Computed values

crystal  space group  experiment  theory  remark  result
lead bismuth oxyiodide  I4mm  PbBiO2I (alloy, I4/mmm): band gap 2.34 eV (optical absorption)  hybrid DFT (HSE06)  -  theoretical electronic band gap 2.63 eV
TaAu₃  I4/mmm  -  DFT (r2SCAN)  -  second-highest principal plasma energy divided by the highest 1; fraction of incident solar radiation absorbed by a flat surface 46 %; T_vis (daylight, 10 nm thick film) 27 %; Q_LSP (−ε′/ε″) at 633 nm 0.00; optical reflectivity at a wavelength of 633 nm 52 %; polarization contrast in reflectance at 633 nm 5 points
TiMo₇(211) slab  P4/mmm  -  DFT (r2SCAN)  -  WF 3.77 eV
CaMg₃₀VO₃₂  P4/mmm  -  Boltzmann equation in r²SCAN+U  without scattering by spins  r2SCAN+U Boltzmann-transport phonon thermal conductivity anisotropy factor (highest/lowest direction) at T = 300 K 1.03; lowest directional κL at 300 K (r²SCAN+U) 28.5 W/mK; average lattice thermal conductivity at 300 K from the Boltzmann transport equation with r2SCAN+U 29.03 W/mK
SrHfSiO₅  C2/c  -  the Bethe-Salpeter equation for an X-ray absorption spectrum (on r²SCAN's bands)  at one of O's 3 sites  Bethe–Salpeter O 1s photoabsorption cross section at the lowest-energy peak 1.89 Mb
Ga₂Te₂S  Cc  -  r²SCAN+rVV10  -  net magnetic moment μ 0.00 μB/atom
Th5BS4  I4/m  -  DFT (r2SCAN)  -  rigidity modulus 51 GPa; tensile modulus 134 GPa
LaRhSn  P6̄2m  -  DFT (r2SCAN)  -  B0 100 GPa
HfNi₂  I4/mmm  -  DFT (r2SCAN)  -  D_calc 11.88 g/cc; E_compound − E_competing phases 124 meV/atom; atomization energy per atom 5.62 eV atom⁻¹; electronic DOS g(EF) 0.78 per eV per atom
CuMnO2  C2/m  -  Boltzmann equation in the hybrid HSE06  without scattering by spins  ratio of largest to smallest principal lattice thermal conductivity at 300 K from the phonon Boltzmann equation at the HSE06 level 3.43; κL along the lowest-κ direction at 300 K (HSE06, BTE) 9.65 W/mK; average lattice thermal conductivity at 300 K (HSE06) 24.74 W/mK
Y₂Ge₅(114) slab  Pmmn  -  DFT (r2SCAN)  -  E_surf 0.91 J/m2
ordered CdSe₀.₈S₀.₂  I4̄  -  r²SCAN+rVV10  -  net magnetic moment μ 0.00 μB/atom
Y₄Ti₃O₁₂  P1̄  -  DFT (r2SCAN)  -  net magnetic moment μ 0.00 μB/atom
tricobalt carbide  Pnma  formation enthalpy 3.95 kcal/mol (298 K)  DFT (r2SCAN)  -  heat of formation 0.23 eV atom⁻¹
NbNiAs2  Pnma  -  DFT (r2SCAN)  -  D_calc 8.11 g/cc; E_compound − E_competing phases 0 meV/atom; atomization energy per atom 4.75 eV atom⁻¹; electronic DOS g(EF) 0.38 per eV per atom
ordered Zr₀.₅Ti₀.₅Zn  Fm3̄m  -  DFT (r2SCAN)  -  second-highest principal plasma energy divided by the highest 1; fraction of incident solar radiation absorbed by a flat surface 45 %; T_vis (daylight, 10 nm thick film) 19 %; Q_LSP (−ε′/ε″) at 300 nm 0.00; optical reflectivity at a wavelength of 300 nm 39 %; polarization contrast in reflectance at 300 nm 1 points